Calculated properties

1. MgCdZn4Te6 in Pmm2: PBEsol lowest zone-center optical phonon frequency (negative if imaginary) 28.77 cm-1
2. TaW₂N₃ in R32: r2SCAN ΔHf -0.55 eV atom⁻¹
3. RhSn in P213: LDA (VWN) density of electronic states g(E) within roughly 0.4 eV on either side of the Fermi level 0.391 states/eV per atom
4. Ba₂MgF₆ in I4/mmm: PBEsol K0 65 GPa
5. Mg₃VO₄ in P2/c: GW (G0W0 from r2SCAN) calculated direct band gap 3.287 eV
6. Na₂InGaS₄ in I4̄: r2SCAN+D3(BJ) mean atomic volume 23.9 Å3/atom
7. Hf₆PtAl₂ in P6̄2m, (112̄0) plane strained biaxially by -3%: HISS calculated VBM–CBM gap 0.00 eV
8. Pt₆SiGe₃ in C2/m: PET-OMAD-S (machine-learned potential) (remark: without LO-TO splitting) highest Γ-point phonon frequency 277 cm-1
9. CsScSe₂ in R3̄m: HSE06 calculated VBM–CBM gap 2.24 eV
10. Cu2ZnBr4 in P-42m, at 3 GPa: PBEsol (remark: without LO-TO splitting) highest Γ-point phonon frequency 227 cm-1
11. BeCdSeTe in Cc: LDA (remark: doubtful: it includes the strain energy of another functional's geometry) ΔHf -0.48 eV atom⁻¹
12. WO3 in P4/nmm, +1.5% shear strain between [001] and [110]: vdW-DF3-opt1 lowest zone-center optical phonon frequency (negative if imaginary) -157.3 cm-1
13. Al₂CTe in I4̄2d: evGW0@r2SCAN calculated VBM–CBM gap 1.46 eV
14. Sc₂AsPSe₈ in P1: r2SCAN+D3(BJ) calculated VBM–CBM gap 0.67 eV
15. Zr2Ti2CoIrSi4 in C222: PBEsol mean atomic volume 15.3 Å3/atom
16. LiAlI₄ in I4̄: PBEsol (remark: doubtful: it relaxed to a cell whose proportions differ from the given one's by over 8%) Γ-point frequency of the computational cell's topmost phonon branch 343.2 cm-1
17. La₂Lu₃ZrGa₄ in C222: r2SCAN mean atomic volume 25.4 Å3/atom
18. Nd2BiO2 in I4/mmm: HSEsol calculated VBM–CBM gap 0.00 eV
19. B4N3P in Cm: GW (G0W0 from r2SCAN) calculated direct band gap 2.201 eV
20. Rb₂Li₂Cd₂Se₃S in C2: PBEsol mean clamped-ion dielectric constant 5.131, zero-frequency electronic refractive index (directional average) 2.265
21. Ta₂TiW₅ in Pmm2: HSE06 ΔHf 0.10 eV atom⁻¹
22. CdAg₃ in P6̄m2: HSE06 (remark: doubtful) mean Fermi speed 13.84 10⁵ m/s
23. Bi₂OS₂ in P4/nmm: rSCAN calculated VBM–CBM gap 1.10 eV; vs experiment: band gap 0.99 eV (tetragonal layered, CeOBiS2 type, powder, diffuse reflectance)
24. Zn₂SSe in P3m1, (0001) plane strained biaxially by -0.5%: PET-OMAD-S (machine-learned potential) E_strain 0.486 meV/atom, mean in-plane stress σ∥ (positive = tensile) -0.747 GPa